DFT results

1. Sr2Co2O5 in Ima2: vdW-DF3-opt2 bulk modulus 111 GPa
2. Cd4As2Br3 in Pa-3: r²SCAN+rVV10 volume 27.9 Å³/atom; vs observed: volume = 27.95 Å³/atom (150 K, diffraction)
3. double perovskite barium magnesium tungstate in Fm3̄m: hybrid DFT (HSE06) highest phonon at Γ with LO-TO splitting 832 cm⁻¹
4. PbFeO₄B in Pnma: MS2 (remark: in its own antiferromagnetic order) net moment 0.00 μB/atom
5. antifluorite disodium sulfide: HSEsol bulk modulus 31 GPa; vs observed: bulk modulus = 49.4 GPa (antifluorite, isothermal, literature value used as model input)
6. cobalt triantimonide skutterudite: HSE06, corrected for spin-orbit coupling computed least direct gap 0.75 eV; vs observed: band gap = 0.03 eV (skutterudite, ultraviolet photoemission spectroscopy)
7. skutterudite rhodium triantimonide: RPBE lattice constant a 9.440 Å; vs observed: a = 9.232 Å (CoAs3 type)
8. Ba2YGaTe5 in Cmc21: SCAN energy of formation -1.47 eV/atom
9. β-digallium triselenide, with r2SCAN cell and atomic positions: G₀W₀@PBE computed band gap 2.20 eV; vs observed: band gap = 1.96 eV (β, 300 K, indirect, electroabsorption)
10. orthorhombic perovskite barium zirconium trisulfide: r²SCAN+D4 energy of formation -2.16 eV/atom
11. Ba5Ta4O15 in P-3m1: vdW-DF3-opt2 volume 14.3 Å³/atom; vs observed: volume = 14.29 Å³/atom (298 K, diffraction)
12. IrNb in P4/mmm: revPBE isotropic shear modulus 104 GPa, isotropic Young's modulus 274 GPa, isotropic Poisson's ratio 0.319, elastic constant C11 420 GPa, elastic constant C12 135 GPa, elastic constant C13 184 GPa; vs observed: Young's modulus = 268 GPa (L1_0)